First-principles data

DFT-PBE predicts that zircon-type YAsO4 (I41/amd) (-0.8% uniaxial strain along [100]) has a volume per atom of 13.5 Å^3/atom. In the lab, unstrained YAsO4 (I41/amd) shows a volume of 12.40 Å³/atom (diffraction).
SevenNet-0 (machine-learned potential) gives ScH2F (P4/mmm) a volume per atom of 15.8 Å^3/atom.
DFT-r2SCAN gives TiSnSr2O6 (P4/mmm) (started as P4mm) a volume per atom of 12.7 Å^3/atom.
DFT (LDA) gives ordered PbSe0.5Te0.5 (R-3m) (-1% biaxial strain in the (0001) plane) a volume per atom of 29.2 Å^3/atom.
DFT (LDA) gives high quartz (SiO2) a volume per atom of 13.4 Å^3/atom. Experiment gives it a volume of 13.23 Å³/atom (diffraction).
DFT-PBEsol gives rock-salt TiN (Fm-3m) a volume per atom of 9.3 Å^3/atom. Measurements on it find a volume of 9.49 Å³/atom (diffraction).
DFT-PBEsol gives Sn2Co3Mn3 (P4mm) (+2.25% uniaxial strain along [100]) (remark: not the ground state) a volume per atom of 13.2 Å^3/atom.
DFT-PBEsol predicts that ordered Ta0.4Nb0.6As (C2/m) has a volume per atom of 18.3 Å^3/atom.
GFN1-xTB (tight binding) predicts that ordered Ge0.25Si0.75 (P2_1/m) has a volume per atom of 22.5 Å^3/atom.
rigid-ion Morse (force field) predicts that TiNi4SiO8 (F-43m) (+0.8% uniaxial strain along [001]) has a volume per atom of 10.1 Å^3/atom.
r2SCAN+D3(BJ)-ATM gives PtZrS4 (P2/m) (-1.6% biaxial strain in the (100) plane) a volume per atom of 20.5 Å^3/atom.
MACE-MPA-0 (machine-learned potential) predicts that Al2LuLaO6 (I-42m) has a volume per atom of 10.6 Å^3/atom.